compound  symmetry  theory  mean atomic volume [Å³ per atom]  measured
rock-salt NbC  Fm$\bar{3}$m  LDA  10.9  volume 11.16 Å³/atom (diffraction)